Simulation summary

At the DFT-r2SCAN level, NbTa2Ti [P4/mmm, no. 123] shows a volume of 17.8 Å^3/atom.
In experiments on C4H8Br2O2Zn (P21/c), the volume is 12.25 Å³/atom (150 K, diffraction). According to r²SCAN+rVV10, C4H8Br2O2Zn [P21/c, no. 14] has a volume of 11.8 Å^3/atom.
At the DFT-r2SCAN level, AuSbO4 [Cc] shows a volume of 12.1 Å^3/atom.
According to r²SCAN+U, FeRb3F6 [Fm-3m, no. 225] has a volume of 18.8 Å^3/atom.